stannite Cu2HgSiTe4 (space group I-42m), temperature: 300 / derived from AMSET without the carriers' screening of phonons (r²SCAN's bands fitted to HSE06's, with spin-orbit coupling), and from the phonons' Boltzmann equation (r²SCAN+rVV10) / maximum n-type thermoelectric figure of merit at 600 K (κ<sub>L</sub> scaled from 300 K): 0.82
Mo<sub>5</sub>Ru<sub>3</sub>Al<sub>2</sub> (space group P4/mmm, no. 123) / DFT-r2SCAN / average volume per atom: 14.6 Å^3/atom
VWSi<sub>4</sub>N<sub>8</sub> (space group Pmma, no. 51) / DFT-r2SCAN / heat of formation: -1.12 eV/atom
LiGaSn<sub>2</sub>N<sub>4</sub> (space group I-42m, no. 121), (110) surface plane / DFT-r2SCAN (remark: may be polar) / E<sub>surf</sub>: 2.09 J/m^2
CdBeTe2 (space group I-42d) / r²SCAN+rVV10 / modulus of rigidity (G): 24 GPa / elastic modulus (E): 63 GPa
Ti6PtPb (space group Pm-3) / PBEsol with the coupling to phonons / Sommerfeld constant γ: 51.30 mJ/(mol K²)
BaGa<sub>2</sub>SnO<sub>6</sub> (space group C2/m, no. 12), (131) surface plane / DFT-r2SCAN / E<sub>surf</sub>: 0.79 J/m^2
Li<sub>2</sub>Ba<sub>6</sub>AgRe<sub>3</sub>N<sub>12</sub> (space group P2<sub>1</sub>/m, no. 11) / r²SCAN with the gap of HSE06, with independent particles / k<sub>film</sub>(193 nm): 1.17 / film n at 193 nm: 2.25
YZrPd<sub>6</sub> (space group Fm-3m, no. 225), (110) surface plane / DFT-r2SCAN / E<sub>surf</sub>: 1.83 J/m^2
OsAl<sub>2</sub> (space group P6<sub>2</sub>22, no. 180) / DFT-r2SCAN / modulus of rigidity (G): 127 GPa / elastic modulus (E): 316 GPa
MnCo<sub>3</sub> (space group P4/mmm, no. 123) / DFT-PBEsol / average transport spin polarization P (phonon scattering only): 79 % / max. current spin polarization P<sub>max</sub> over all directions (e–ph scattering only): 79 % / magnitude of the average transport spin polarization (electron–phonon scattering only): 79 % / ρ<sub>el</sub>-ph (T = 300 K, lowest-resistivity direction): 8.31 micro-ohm cm
CaScGe (space group Pnma) / DFT-r2SCAN / magnetic moment per atom: 0.33 μB per atom
MoON (space group Pmmn, no. 59) / r²SCAN, from the Fermi surface / average unscreened plasma frequency: 4.24 eV
Cu2VTe2 (space group P-3m1), (01-12) surface / r²SCAN+rVV10 / E<sub>surf</sub>: 0.46 J/m^2
Sr<sub>2</sub>RhVO<sub>6</sub> (space group I4/m, no. 87) / DFT-r2SCAN / magnetic moment per atom: 0.00 μB per atom
LiZrSe<sub>2</sub> (space group I4<sub>1</sub>/amd, no. 141), wavelength: 555, thickness: 200 / DFT-PBEsol / minimum ħω_p over polarizations: 1.96 eV / intermediate principal plasma energy normalized to the largest: 1 / spectral width of the transparent region above the lowest plasmon frequency: 0.00 eV / spectral reflectance at 555 nm: 26 % / −ε<sub>1</sub>/ε<sub>2</sub> at 555 nm: 0.00 / perceptual lightness L*: 59
titanite-type CaSi<sub>2</sub>O<sub>5</sub> (space group C2/c, no. 15) / DFT-r2SCAN / average volume per atom: 10.0 Å^3/atom; vs experiment: volume 10.00 Å³/atom (diffraction)
NiTiO3 (space group R3c) / DFT-r2SCAN / minimum optical phonon frequency at q = 0: 200 cm⁻¹
KCaWReO<sub>8</sub> (space group I-4, no. 82) / DFT-r2SCAN / computed lowest direct bandgap: 3.63 eV
CsHgScSe3 (space group Cmcm) / HSEsol (remark: without LO-TO splitting) / maximum zone-center phonon frequency (no LO-TO splitting): 254 cm⁻¹
Fe5Ti2WO12 (space group P1) / r²SCAN+U / bulk elastic modulus: 172 GPa
CoGeO3 (space group C2/c) / Boltzmann equation in r²SCAN+U / coherence fraction κ<sub>C</sub>/κ<sub>L</sub> at 300 K (r2SCAN+U, BTE): 4.84 % / mean phonon Γ/ω (r2SCAN+U, 300 K): 1.5 %
LuBiO3 (space group R-3) / DFT-HSE06 / magnetic moment per atom: 0.00 μB per atom
BSe (space group P-3m1), carriers: electrons / PBEsol, with HSE06's band energies / acoustic-phonon resistivity share ρ<sub>ac</sub>/ρ for electrons (nearest 5%): 45 % / n-type density-of-states effective mass from HSE06 bands: 1.51 m_e